Within HSEsol, Ti3SiO8 in C2/m (-1% biaxial strain in the (001) plane) is found to have a calculated minimum direct energy gap of 3.029 eV.

Within DFT-HSE06, ordered Sn0.5Ge0.5O2 in #65 (biaxial ε∥ = -3%, (010) plane) is found to have a calculated minimum direct energy gap of 3.210 eV.

Within DFT (LDA), TiSiO4 in #65 (biaxial ε∥ = +0.5%, (001) plane) is found to have a calculated minimum direct energy gap of 1.016 eV.

Within DFT-PBE, ordered CdS0.5Se0.5 in #12 (biaxial ε∥ = -1.5%, (100) plane) (remark: doubtful: the gap is so narrow that the bands may be crossed or inverted) is found to have a calculated minimum direct energy gap of 0.295 eV.

PbWSe4 in #88 was studied in HSE06@PBE, where its calculated minimum direct energy gap equals 1.107 eV.

ordered In0.5Al0.5P0.5Sb0.5 in #25 (keeping the GaAlPSb lattice) was studied in DFT-HSE06, where its calculated minimum direct energy gap equals 1.161 eV.

Within DFT (LDA), 6H-ZnS (biaxial ε∥ = +0.8%, (0001) plane) is found to have a calculated minimum direct energy gap of 2.250 eV. Experiment gives unstrained ZnS (6H, P63mc) a band gap of 3.84 eV.

Within r²SCANh, ordered Ba0.5Ca0.5TiO3 in #123 (uniaxial strain ε = +2% along [001]) is found to have a calculated minimum direct energy gap of 3.069 eV.

Tl2SnCl6 in Fm-3m (-3.6% biaxial strain in the (001) plane) was studied in PBEsol0, where its calculated minimum direct energy gap equals 4.138 eV.

Within DFT-PBE, PbZrO3 in #38 (at a pressure of 1.5 GPa) is found to have a calculated minimum direct energy gap of 2.849 eV.

Within GW (G0W0@PBE), LiInO2 in #166 (uniaxial strain ε = +1.5% along [0001]) is found to have a calculated minimum direct energy gap of 3.995 eV.

AlBN2 in #38 was studied in DFT (LDA), where its calculated minimum direct energy gap equals 3.444 eV.

Within HSE06@PBE, K2SbNbO6 in #123 is found to have a calculated minimum direct energy gap of 2.961 eV.

Within HSE06@PBE, layered hexagonal AlN is found to have a calculated minimum direct energy gap of 4.510 eV. In experiments on AlN (F-43m), the smallest direct gap is 5.93 eV (film, spectroscopic ellipsometry).

Sr2AlTaO6 in #12 (+3% [010] uniaxial strain, lateral dimensions fixed) was studied in DFT-PBEsol, where its calculated minimum direct energy gap equals 3.477 eV.

ordered Sn0.25Ge0.75Se in #6 (-3.6% [010] uniaxial strain, lateral dimensions fixed) was studied in DFT (LDA) (remark: doubtful: the gap is so narrow that the bands may be crossed or inverted), where its calculated minimum direct energy gap equals 0.429 eV.

A 2D slab of InBr3 was studied in HSE06@PBE, where its calculated minimum direct energy gap equals 4.159 eV.

TiSi2C3 in #119 (+2% equibiaxial strain in (001), other strain components zero) was studied in LDA (VWN), where its calculated minimum direct energy gap equals 0.845 eV.

ordered Sn0.5Si0.5O2 in #65 was studied in WC, where its calculated minimum direct energy gap equals 2.138 eV.

A 2D slab of GaTe was studied in DFT-r2SCAN, where its calculated minimum direct energy gap equals 2.234 eV.

Within PBE+D3(BJ), GaAl5As6 in Pm is found to have a calculated minimum direct energy gap of 1.441 eV.

BN in #187 (uniaxial strain ε = -0.5% along [11-20]) was studied in GW (G0W0@PBE), where its calculated minimum direct energy gap equals 5.930 eV. In the lab, BN (hexagonal (layered), P63/mmc) shows a smallest direct gap of 6.42 eV (film, 300 K, photocurrent excitation spectroscopy).

Ba2LaSbO6 in #148 was studied in HSE06@PBE, where its calculated minimum direct energy gap equals 6.026 eV.

Within HSE06@PBE, ordered KTa0.5Nb0.5O3 in #38 is found to have a calculated minimum direct energy gap of 5.943 eV.